Compound, Symmetry, System, Theory, Remark, Result, expt.
Hf2VRh, P4/mmm, "(110) surface, 6.8 Å film", GGA-PBE, -, density of states N(E) averaged over approximately E_F ± 0.2 eV 1.551 states/eV per atom, -
Br2Cs2I4Sn, "I4/mmm, no. 139", "Cl_Br, 1/8 substitution", PBE0, doubtful, theoretical largest energy gap near the Fermi level 2.314 eV, "Br2Cs2I4Sn (alloy, Fm-3m): optical gap = 1.4 eV (film, UV-vis-NIR absorption edge)"